Simulation summary

non-SCC DFTB+LJ (tight binding) run on C20H10N2 in P-1, no. 2, at 6 GPa finished: calculated smallest direct gap = 1.395 eV
optB88-vdW run on C5H5F3Zr in P21/m, no. 11, at 1.5 GPa finished: calculated band gap = 4.29 eV
DFT-HSE06 run on LiS2Sm in R-3m, no. 166 finished: net moment = 1.25 μB/atom
WC run on Ge4SiC5 in Cm, +1.5% uniaxial strain along [010] (remark: doubtful) finished: density of states within about 0.2 eV of the Fermi level = 0.094 states/eV per atom
DFT-r2SCAN run on AsAt3P2Sr6 in C2/c, no. 15 finished: energy of formation = -1.69 eV/atom
RPA@r²SCAN run on TiV2NiSi2 in R-3m finished: energy of formation = 0.00 eV/atom
DFT-PBEsol run on Fe9Ge in C2/m, no. 12, uniaxially strained by +2.4% along [001] finished: net moment = 2.02 μB/atom
r²SCAN+rVV10 run on YCo2Ge2 in I4/mmm finished: volume = 15.4 Å³/atom
DFT-HSE06 run on CrGaPt in P3m1, no. 156 finished: energy of formation = -0.47 eV/atom
MACE-MPA-0 (machine-learned potential) run on Au3MnTi4 in P4/mmm, no. 123 (remark: without LO-TO splitting) finished: top optical phonon = 213 cm-1
DFT-HSE06 run on As2Ba2MnO2Zn2 in I4/mmm, no. 139, AFM stacking of FM (101) layers finished: largest spin moment on one atom = 4.449 μB
DFT-r2SCAN run on CoPd2Zn in P4mm, no. 99 finished: net moment = 0.48 μB/atom
MACE-MPA-0 (machine-learned potential) run on Co3Pt in I4/mmm, no. 139 finished: bulk modulus = 221 GPa
DFT-PBEsol run on AsKSeTe in R3m, no. 160 (remark: doubtful) finished: hole mass (harmonic mean over directions) = 0.975 m_e
DFT-PBEsol run on In3S4SbTe2 in Cm, no. 8 finished: calculated smallest direct gap = 1.424 eV
DFT-HSE06 run on AuMn4Ta in F-43m, no. 216 (remark: doubtful) finished: bulk modulus = 94 GPa
DFT-PBEsol run on CoFe6Mn in P4/mmm, no. 123, uniaxially strained by +0.75% along [001] finished: mean transverse strain = -0.270 %
EAM (force field) run on Al7Mo6 in R-3m, no. 166 (remark: doubtful: it relaxed to a cell whose proportions differ from the given one's by over 8%) finished: elastic constant C44 = 60.10 GPa, Poisson's ratio (Hill average) = 0.320, longitudinal speed of sound in a polycrystal = 6.531 km/s, transverse speed of sound in a polycrystal = 3.363 km/s, elastic Debye temperature = 442.8 K
r²SCAN+D3(BJ) run on face-centered cubic Ar, at 2 GPa (remark: doubtful) finished: volume = 28.8 Å³/atom
MACE-MPA-0+D3(BJ) (machine-learned potential) run on C4H20B4Br2N2O6 in P-1, at 3 GPa finished: shear modulus (Hill average) = 8.20 GPa, Young's modulus (Hill average) = 22.51 GPa, Poisson's ratio (Hill average) = 0.373
DFT-r2SCAN run on Fe4IrCoSi2 in P-4m2 finished: bulk modulus = 227 GPa
optB88-vdW run on L12 Ni3Sn in Pm-3m, no. 221, (001)-plane biaxial strain: -1% finished: volume = 12.9 Å³/atom; vs measured: unstrained Ni3Sn (Pm-3m): volume 13.03 Å³/atom (diffraction)
AM05 run on BaKSb in P-62m, no. 189 finished: hole mass (harmonic mean over directions) = 0.247 m_e, shear modulus (Hill average) = 13.45 GPa, Young's modulus (Hill average) = 33.96 GPa, elastic constant C11 = 39.87 GPa, elastic constant C12 = 15.98 GPa
DD-r²SCANH run on C5H8F4N2O in C2/c, no. 15, +1.5% biaxial strain in (001), no Poisson relaxation finished: calculated smallest direct gap = 9.504 eV